Simulation summary

Within DFT-PBEsol, lutetium carbide (LuC₂) (#15) is found to have an atomic volume of 12 Å3/atom.
yttrium scandium oxide (Y₂Sc₂O) (#123) was studied in r2SCAN-L, where its atomic volume equals 22 Å3/atom.
Within SevenNet-l3i5 (machine-learned potential), the Hf-Fe compound Hf₅Fe (#12) is found to have an atomic volume of 20 Å3/atom.
AuZnAs (P-42m) was studied in DFT-PBEsol, where its atomic volume equals 19 Å3/atom.
Ta (Fm-3m) was studied in MACE-MPA-0 (machine-learned potential), where its atomic volume equals 19 Å3/atom. In experiments on Ta (P-421m), the volume is 18.41 Å³/atom (diffraction).
the Sc-Ru compound Sc₄Ru (#166) was studied in SevenNet-0 (machine-learned potential), where its atomic volume equals 21 Å3/atom.
Within DFT-PBEsol, the Ag-Sn-Pb compound Ag₂Sn₃Pb (#224) is found to have an atomic volume of 26 Å3/atom.
Mo₃ReS₇Se (#156) was studied in HSE06+D3(BJ), where its atomic volume equals 17 Å3/atom.
the Fe-Co-Cu compound FeCo₄Cu₈ (#12) (at 8 GPa) was studied in DFT-PBEsol, where its atomic volume equals 11 Å3/atom.
MgB₂GeN₄ (#121) was studied in DFT-r2SCAN, where its atomic volume equals 8 Å3/atom.
Within PET-OMAD-S (machine-learned potential), Be₂Cd₃S₃Te₂ (#119) is found to have an atomic volume of 23 Å3/atom.
pyrochlore V₂Lu₂O₇ (at 6 GPa) was studied in SevenNet-0 (machine-learned potential), where its atomic volume equals 11 Å3/atom.
Hf₂TiWAlN₅ (#44) (+2% uniaxial strain parallel to [010]) was studied in DFT-r2SCAN, where its atomic volume equals 10 Å3/atom.
Y5Nb2O12 (C2/m) (+2% biaxial strain in the (001) plane) was studied in DFT-PBEsol, where its atomic volume equals 13 Å3/atom.
tantalum molybdenum chromium carbide (TaMoCr₂C₂) (#6) was studied in DFT (LDA), where its atomic volume equals 11 Å3/atom.
ordered K₀.₇₅Rb₀.₂₅Cl₂F (#139) was studied in DFT-HSE06, where its atomic volume equals 26 Å3/atom.
chromium rhodium arsenide (CrRhAs) (#189) (ferromagnetic alignment) was studied in DFT (LDA) (remark: doubtful), where its atomic volume equals 14 Å3/atom. In experiments on CrRhAs (P-62m), the volume is 14.58 Å³/atom (diffraction).
magnesium silver zinc selenide (MgAgZn₂Se₄) (#5) was studied in DFT-PBEsol, where its atomic volume equals 24 Å3/atom.
Within PET-OMAD-S (machine-learned potential), Cu4Zn2SnGeSe8 (C2) (at 1 GPa) is found to have an atomic volume of 22 Å3/atom.
the W-Co compound WCo₃ (#123) was studied in MACE-MPA-0 (machine-learned potential), where its atomic volume equals 12 Å3/atom. In the lab, WCo3 (P63/mmc) shows a volume of 11.69 Å³/atom (diffraction).
cesium lanthanum cadmium telluride (CsLaCdTe₃) (#63) was studied in DFT-PBEsol, where its atomic volume equals 39 Å3/atom. In experiments on CsLaCdTe3 (Cmcm), the volume is 39.28 Å³/atom (293 K, diffraction).
Within DFT-PBEsol, Gd6UO12 (R-3) is found to have an atomic volume of 14 Å3/atom.
RbCN₅O₂ (#9) was studied in SevenNet-0 (machine-learned potential), where its atomic volume equals 17 Å3/atom. In experiments on it, the volume is 14.79 Å³/atom (100 K, diffraction).
Within DFT-r2SCAN, Mg2LaBiO6 (R3) (R3 order with 25% unlike pairs) is found to have an atomic volume of 13 Å3/atom.
CS14 (R-3m) was studied in HSE06+D3, where its atomic volume equals 28 Å3/atom. In experiments on it, the volume is 25.30 Å³/atom (diffraction).
Within DFT-PBEsol, the W-Cd compound WCd₁₂ (#204) is found to have an atomic volume of 21 Å3/atom.
Within optPBE-vdW, MnCu₂SiS₃Se (#8) (at 7.5 GPa) is found to have an atomic volume of 18 Å3/atom.
the Hf-Nb-In compound HfNb₂In (#123) was studied in OFR2, where its atomic volume equals 19 Å3/atom.
lead sulfide (PbS₂) (#140) was studied in SCAN+rVV10, where its atomic volume equals 23 Å3/atom.
Within DFT-r2SCAN, lutetium gallium silicide (Lu₂GaSi₂) (#71) is found to have an atomic volume of 19 Å3/atom.
Within SevenNet-l3i5+D3(BJ) (machine-learned potential), C₁₈Br₆ (#43) (at 1.5 GPa) is found to have an atomic volume of 18 Å3/atom. Experimentally, C18Br6 (Fdd2) at ambient pressure has a volume of 19.28 Å³/atom (150 K, diffraction).
Within EAM (force field), FeNi5 (P4/mmm) (+1% biaxial strain in the (001) plane) is found to have an atomic volume of 11 Å3/atom.